PBEsol gives LaYZnAl in Imm2 a DOS within ~0.4 eV of EF of 0.802 states/eV per atom.
r2SCAN+D3(BJ)-ATM gives monoclinic Ta2Rh3Au in Pm, #6 a DOS within ~0.4 eV of EF of 0.610 states/eV per atom and an enthalpy of mixing ΔH_mix from the Cmcm end members TaRh2 and TaAu2 of -11.63 meV per atom.
BEEF-vdW gives Zr2TiTe6 in R-3 a DOS within ~0.4 eV of EF of 0.473 states/eV per atom.
PBEsol+SOC gives Ti2PdAl8 in P4/mmm a DOS within ~0.4 eV of EF of 0.500 states/eV per atom.
MS-B86bl predicts that orthorhombic AuSb2 in Pnnm, #58 has a DOS within ~0.4 eV of EF of 0.408 states/eV per atom.
optB88-vdW gives tetragonal WFe2ScN in P4/mmm, #123 a DOS within ~0.4 eV of EF of 0.837 states/eV per atom and a largest on-site spin moment of 1.727 Bohr magnetons.
MVS gives TiAlCo2 in P4/mmm a DOS within ~0.4 eV of EF of 0.401 states/eV per atom, a spin polarisation near the Fermi level of 53.26 % and a largest on-site spin moment of 0.832 Bohr magnetons. In experiments on TiAlCo2 (Fm-3m), the ordered moment is 0.35 μB (for Co).
r2SCAN+D3(BJ)-ATM predicts that triclinic In4AlBi4Sb in P1, #1 has a DOS within ~0.4 eV of EF of 0.063 states/eV per atom.